Simulation summary

Within GGA-PBEsol, Hg2CuTi-type Mn<sub>2</sub>CoGe ((001)-plane biaxial strain: -2.25%, cell clamped out of plane) is found to have a DOS near E<sub>F</sub> (about ±0.2 eV) of 0.800 states/eV per atom, an average Fermi velocity of 1.266 10⁵ m/s, a spin polarisation near the Fermi level of 96.97 %, a highest spin magnetic moment among all atomic sites of 2.524 μ_B, an E<sub>MAE</sub> (easy axis > 0) of 0.018 meV per atom and a MAE density (easy axis if positive) of 0.262 MJ/m³. Hf<sub>4</sub>InC<sub>3</sub> [P6<sub>3</sub>/mmc] was studied in GGA-PBEsol (remark: doubtful: two programs disagree under PBEsol), where its 589 nm extinction coefficient equals 2.465. Within PBEsol+D3, InGaZnO<sub>4</sub> [R3m] ((10-10)-plane biaxial strain: +1.5%, cell clamped out of plane) is found to have a m<sub>e</sub>* of 0.17 m_0. In experiments on unstrained InGaZnO4 (R-3m), the electron mass is 0.2 m_e (Seebeck coefficient against carrier density). Within PET-MAD-S 1.6 (machine-learned potential), HfV<sub>2</sub>Ta<sub>6</sub>C<sub>6</sub> [Immm] is found to have an average volume per atom of 13 Å³ per atom. Cs<sub>2</sub>MgIBr<sub>3</sub> [Immm] (at 1.5 GPa) was studied in rSCAN, where its computed minimum direct energy gap equals 4.464 eV. quartz (SiO<sub>2</sub>) [P3<sub>1</sub>21] was studied in GGA-PBEsol, where its ΔE (vs. P6222 phase) equals -5.44 meV per atom. MgIn2Se4 [I-4] was studied in rev-vdW-DF2, where its average volume per atom equals 28 Å³ per atom. ordered Mg0.4Hg0.6Se0.2S0.2Te0.6 [C2221, no. 20] was studied in HSE, where its computed band gap equals 1.0 eV. SnZrS<sub>2</sub>Se<sub>2</sub> [C2/m] was studied in rev-vdW-DF2, where its average volume per atom equals 25 Å³ per atom. Within r²SCAN, AlIr<sub>2</sub>Cu<sub>21</sub> [P2/m] is found to have a mean distance between the aluminum site and the 12 closest atoms of 2.587 Å. Within rev-vdW-DF2, WMo<sub>2</sub>Se<sub>6</sub> [P-6m2] is found to have a hole eff. mass (directional harmonic avg.) of 1.171 m_0. Within TPSS, Hf<sub>3</sub>Zr<sub>2</sub>MnGaSb<sub>2</sub> [Amm2] (in the ferromagnetic phase) (remark: doubtful: it includes the strain energy of another functional's geometry) is found to have a ΔH<sub>f</sub> of -0.4 eV per atom.